We ran MS1 on anatase-type ZrO<sub>2</sub> [I4<sub>1</sub>/amd] and found that its atomic volume is 14 Å3/atom. Experiment gives ZrO2 (P21/c) a volume of 11.74 Å³/atom (diffraction). When MgHg3Te4 [P-4m2] is calculated with WC, the atomic volume is 34 Å3/atom. We ran r2SCAN-L on YAl<sub>2</sub> [P6/mmm] and found that its atomic volume is 21 Å3/atom. We ran MACE-MPA-0 (machine-learned potential) on AgInS2 [P3m1] and found that its atomic volume is 25 Å3/atom. Experiment gives AgInS2 (R-3m) a volume of 19.76 Å³/atom (diffraction).